DFT results

CdZnSe2 (R3m), +1% biaxial strain in the (0001) plane by PET-OMAD-S+D3(BJ) (machine-learned potential) (remark: without LO-TO splitting) → highest zone-center phonon 220 cm-1
wurtzite Si0.5Ge0.5 (P63mc), uniaxial strain ∥ [1-100]: -2% by PW91 (remark: without LO-TO splitting) → highest zone-center phonon 405 cm-1 [experiment: Si0.5Ge0.5 (diamond-type random alloy, Fd-3m): highest zone-centre phonon 490 cm⁻¹ (film, 300 K, Raman scattering)]
cubic perovskite KZnF3, uniaxial strain ∥ [001]: -1% by PBEsol (remark: without LO-TO splitting) → highest zone-center phonon 449 cm-1 [experiment: unstrained KZnF3 (cubic perovskite, Pm-3m): highest zone-centre phonon 440 cm⁻¹ (highest of three infrared-active f1u modes, infrared absorption)]
Li2 Mg1 (Fd-3m), ε_biax = +2% in the (001) plane by SevenNet-0 (machine-learned potential) (remark: without LO-TO splitting) → highest zone-center phonon 448 cm-1
B2 YZn (Pm-3m), +2% biaxial strain in the (111) plane by PET-MAD-S 1.6 (machine-learned potential) (remark: without LO-TO splitting) → highest zone-center phonon 150 cm-1
Al1 As1 B1 Sb1 (Pmm2) by PBEsol (remark: without LO-TO splitting) → highest zone-center phonon 555 cm-1
GeSn2N4 (Pm) by PET-OMat-S (machine-learned potential) (remark: without LO-TO splitting) → highest zone-center phonon 798 cm-1
Ga1 O4 Sb1 (P3121) by MACE-MPA-0 (machine-learned potential) (remark: without LO-TO splitting) → highest zone-center phonon 793 cm-1
Se1 Te1 (P3221), ε_biax = +1.6% in the (0001) plane by PBE+D3(BJ) (remark: without LO-TO splitting) → highest zone-center phonon 174 cm-1
rutile SnO2, uniaxial strain ∥ [100]: -0.75% by PBEsol (remark: without LO-TO splitting) → highest zone-center phonon 739 cm-1 [experiment: unstrained SnO2 (rutile (cassiterite), P42/mnm): highest zone-centre phonon 773 cm⁻¹ (Raman)]
Ru1 Si2 (Fm-3m), same cell size and shape as CoSi2 by PBEsol (remark: without LO-TO splitting) → highest zone-center phonon 397 cm-1
Cl1 N1 Pt2 (P-4m2), ε_biax = +1.6% in the (001) plane by PET-OMat-S (machine-learned potential) (remark: without LO-TO splitting) → highest zone-center phonon 703 cm-1
As1 B2 Sb1 (P-4m2), ε_biax = +2% in the (001) plane by LDA (remark: without LO-TO splitting) → highest zone-center phonon 660 cm-1
Bi1 S2 Tl1 (R-3m), ε_biax = -0.75% in the (0001) plane by PBE (remark: without LO-TO splitting) → highest zone-center phonon 235 cm-1
dhcp Al (P63/mmc), at p = 3 GPa by MEAM (force field) (remark: without LO-TO splitting) → highest zone-center phonon 332 cm-1
Cd2 Ge1 (Fm-3m) by PBEsol (remark: without LO-TO splitting) → highest zone-center phonon 128 cm-1